Simulation summary

Crystal, Space group, System, experiment, Method, Remark, Result
NaInO2, No. 166, at the r²SCAN equilibrium geometry, "band gap = 3.9 eV (rhombohedral delafossite, powder, diffuse reflectance spectroscopy)", G₀W₀@HSE06, -, calculated energy gap 4.68 eV
rock-salt BaSe, No. 225, at the r2SCAN+D4 geometry, "refractive index = 2.268 (cubic, at 589 nm, 298 K)", DFT (r2SCAN), "of the electrons alone, at long wavelengths", index of refraction (n) 2.18; refractive index anisotropy (Δn) 0.000
γ-WO3, -, at the r²SCAN equilibrium geometry, "smallest direct gap = 3.5 eV (direct optical gap, photoelectrochemical)", "G₀W₀@r2SCAN, plus r2SCAN's shift by spin-orbit coupling", -, calculated direct band gap 3.05 eV
Zn2MoO4(TeO3), P21, on the r2SCAN structure, -, G₀W₀@PBE, -, calculated direct band gap 5.61 eV
GdB6, No. 221, -, a = 4.13 Å (CaB6 type (D21)), DFT-LDA, -, cell length a 4.052 Å
B1 CrN, -, -, Young's modulus = 400 GPa (298 K); CrN (Fm-3m): Poisson's ratio = 0.22 (film), vdW-DF3-opt2, -, isotropic shear modulus 154 GPa; isotropic modulus of elasticity E 386 GPa; Poisson coefficient ν in the isotropic approximation 0.258
orthorhombic SiS2, -, -, volume = 24.96 Å³/atom (diffraction), "PET-MAD (a learned potential that was trained on r2SCAN), at its own relaxed structure and not DFT's", -, V/N 26.6 A^3/atom
alpha-La2S3, -, -, volume = 25.78 Å³/atom (diffraction), r2SCANh, -, V/N 25.2 A^3/atom